Calculated properties

When SrZn2Te3 (Cc) is calculated with DD-RSH-CAM with spin-orbit coupling, the calculated band gap is 2.53 eV.
When ordered HfSe1.5S1.5 (Pm, monoclinic) is calculated with r2SCAN+rVV10, the calculated band gap is 0.80 eV.
When As4 Be1 Ge2 Zn1 (I-42m, tetragonal) is calculated with HSE06, the calculated band gap is 0.49 eV.
We ran HSE06 on O4 S3 Sc4 (Amm2, orthorhombic) and found that its calculated band gap is 2.60 eV.
When K3BiO3 (potassium bismuth oxide) (I-43m, cubic) is calculated with HSE06+D3, the calculated band gap is 4.08 eV.
Measurements on SrY2O4 (Pnma) find a band gap of 6.1 eV (vacuum-ultraviolet reflectance). When SrY2O4 (strontium yttrium oxide) (Pnma, orthorhombic) is calculated with DD-r2SCANH with spin-orbit coupling, the calculated band gap is 6.50 eV.
When Mg2CdSe3 (magnesium cadmium selenide) (Cc, monoclinic) is calculated with r2SCAN, the calculated band gap is 2.46 eV.
We ran HSE06 on Cu2 Ge1 Hg1 S3 Se1 (Cm, monoclinic) and found that its calculated band gap is 0.97 eV.
We ran HSE06 on Sb2 Se2 Te1 (R3m, rhombohedral) and found that its calculated band gap is 0.65 eV.
When RbMgP (rubidium magnesium phosphide) (P4/nmm, tetragonal) is calculated with HSE06, the calculated band gap is 2.29 eV.
We ran HSE06 on V2P4S13 (P-1) and found that its calculated band gap is 2.37 eV.
We ran HSE06 on ordered Ga0.875Al0.125BF4 (I-42m, tetragonal) and found that its calculated band gap is 5.21 eV.
When KScSe2 (potassium scandium selenide) (R-3m, rhombohedral) is calculated with HSE06, the calculated band gap is 2.33 eV.
When Sr24Hf3TcO32 (strontium hafnium technetium oxide) (Pm-3m, cubic) is calculated with HSE06, the calculated band gap is 3.70 eV.
When SiC (F-43m) is measured, the band gap is 2.4 eV (3C, zincblende, 298 K). When zinc blende SiC is calculated with HSEsol, the calculated band gap is 2.16 eV.
When ZrNi4In (F-43m) is calculated with PBEsol, the calculated band gap is 0.00 eV.
When Ag2HgSiSe4 (I-42m) is calculated with HSE06, the calculated band gap is 0.89 eV.
We ran HSE06 on Rb2K2OBr2 (I4/mmm) and found that its calculated band gap is 2.14 eV.
We ran HSE06 on Cd12Zn3PdTe16 (I-42m) and found that its calculated band gap is 0.40 eV.
When Cs2 Ga2 O7 Sb2 (P-3m1, trigonal) is calculated with r2SCAN, the calculated band gap is 3.93 eV.
We ran HSE06 on Pb3Bi2Se6 (R-3m) and found that its calculated band gap is 0.73 eV.
When Cd4 O1 S3 (Pmn2_1, orthorhombic) is calculated with evGW0, the calculated band gap is 2.08 eV.
We ran HSE06 on Na2HgSiTe4 (I-4) and found that its calculated band gap is 2.14 eV.
We ran r2SCAN+rVV10 on intermetallic Ba3ZnIn (Cmcm, orthorhombic) and found that its calculated band gap is 0.00 eV.
We ran r2SCAN+rVV10 on Sb1 Sc3 Te2 (Cmcm, orthorhombic) and found that its calculated band gap is 0.00 eV.
In experiments on Bi2TeSe2 (alloy, R-3m), the band gap is 0.25 eV (ARPES at 10-80 K). When skippenite (Bi2TeSe2) (start: r²SCAN) is calculated with GW (G₀W₀@r2SCAN), the calculated band gap is 1.16 eV.
We ran HSE06 on As1 B15 Se16 (Cm, monoclinic) and found that its calculated band gap is 1.49 eV.
We ran HSE06 on Ag2 Mg1 S4 Si1 (I-42m, tetragonal) and found that its calculated band gap is 2.64 eV.
When Mg2BiN (magnesium bismuth nitride) (Cmcm, orthorhombic) is calculated with HSE06, the calculated band gap is 0.00 eV.
We ran HSE06 on Sr3Ga3N5 (strontium gallium nitride) (C2/c, monoclinic) and found that its calculated band gap is 2.45 eV.
When double perovskite La2MgSnO6 is calculated with DD-r2SCANH with spin-orbit coupling, the calculated band gap is 6.98 eV.
We ran r2SCAN+U on Li2FeSiO4 (Pmn21) and found that its calculated band gap is 3.08 eV.